| Formula | Symmetry | Case | Method | Remark | Result | experimental value |
|---|---|---|---|---|---|---|
| ordered AlAs₀.₂₅P₀.₇₅ | #215 | +1.5% (111) biaxial strain | PBEsol | - | a 5.567 Å; mass per unit volume 2.655 g cm⁻³; average nearest-neighbor distance ⟨dNN⟩ 2.392 Å; shortest As nearest-neighbour distance 2.437 Å; largest As–ligand distance in the first coordination shell 2.457 Å; lattice strain Δd/d0 of the (111) planes -0.827 % | - |
| ordered Sn₀.₂₅Ge₀.₇₅ | #186 | +1% (0001) biaxial strain | GFN1-xTB (tight binding) | - | cell volume per atom 26 Å3/atom | - |
| TiPbSe₂Te₂ | - | 2D form, at the lattice parameters of TiSnSe₂Te₂ | MS2 | doubtful | E_vac − EF 5.3 eV | - |
| Ba₂ZnMoO₆ | #225 | - | PBE | - | calculated band gap Eg 2.3 eV | - |
| ZrCl4 | P2/c | -2.4% biaxial strain in the (010) plane | PBE+D3(BJ) | - | elastic strain energy 3.437 meV/atom; mean biaxial stress (tension positive) -0.760 GPa | - |
| Sn₂AsBr | #38 | ε_[100] = -1.5%, uniaxial | rev-vdW-DF2 | - | cell volume per atom 28 Å3/atom | - |
| Au₇Pd₃Sn₂Bi₃ | #156 | at the lattice parameters of Au₇In₃Sn₂Bi₃ | rev-vdW-DF2 | - | electronic DOS in a window of about ±0.4 eV centered on the Fermi energy 0.415 states/eV per atom | - |
| Mn₆Ga₂CN | #123 | ε_[001] = -2.25%, uniaxial | PBE | - | cell volume per atom 11 Å3/atom | - |
| Na6SbBi | P-6m2 | - | HSE06 | - | calculated smallest valence-to-conduction band gap at the same k-point 0.474 eV | - |
| PbRuO₃ | #140 | - | PBEsol | - | net spin moment 0.3 Bohr magnetons per atom | - |
| HfSi₂ | #70 | - | PET-MAD-S 1.6 (machine-learned potential) | - | lowest zone-center optical phonon frequency (negative if imaginary) 127.7 cm^-1 | - |
| Ca2BiTaO6 | Pmm2 | - | PBE0 | - | calculated smallest valence-to-conduction band gap at the same k-point 3.719 eV | - |
| Ga2AlAs3 | Imm2 | -0.8% biaxial strain in the (001) plane | PET-OMat-S (machine-learned potential) | - | lowest zone-center optical phonon frequency (negative if imaginary) 73.91 cm^-1 | - |
| GeC | - | 2D form, uniaxially strained by +0.8% along a shortest lattice vector | HSEsol | - | calculated smallest valence-to-conduction band gap at the same k-point 2.825 eV | - |
| anti-PbCl2-type Cs₂Se | - | initially P21/c | HSE06@PBE | - | calculated smallest valence-to-conduction band gap at the same k-point 2.766 eV | - |
| HfSiC₂ | #186 | +0.8% (0001) biaxial strain | PBEsol | - | cell volume per atom 13 Å3/atom | - |
| ordered RbSnCl₁.₅I₁.₅ | #47 | under 2 GPa pressure | PBE | - | a 5.379 Å; b 5.860 Å; unit cell dimension c 12.25 Å; mass per unit volume 3.851 g cm⁻³; average nearest-neighbor distance ⟨dNN⟩ 3.045 Å; shortest Rb nearest-neighbour distance 3.872 Å | - |
| ordered In₂S₁.₅Te₁.₅ | #12 | under 3 GPa pressure | r2SCAN+D3(BJ) | - | electronic DOS in a window of about ±0.2 eV centered on the Fermi energy 0.135 states/eV per atom | - |
| PbSb₂Te₄ | - | 2D form | PBEsol | - | CBM depth below vacuum 4.3 eV | - |
| NbNF | #65 | - | PBEsol | - | a 6.697 Å; b 7.510 Å; unit cell dimension c 2.962 Å; mass per unit volume 5.614 g cm⁻³; average nearest-neighbor distance ⟨dNN⟩ 2.033 Å | - |
| Hf₅SiN₈ | #82 | - | PET-OMat-S (machine-learned potential) | - | lowest zone-center optical phonon frequency (negative if imaginary) 14.71 cm^-1 | - |
| ordered Ge₀.₂₅Si₀.₇₅ | #160 | under 1 GPa pressure | GFN1-xTB (tight binding) | - | cell volume per atom 22 Å3/atom | - |
| TiMo | #12 | ε_[001] = +1.5%, uniaxial | PET-OMat-S (machine-learned potential) | - | cell volume per atom 16 Å3/atom | - |
| CuZn | #166 | +1.5% (0001) biaxial strain | PBE | - | cell volume per atom 13 Å3/atom | unstrained CuZn (Pm-3m): volume 12.77 Å³/atom (diffraction) |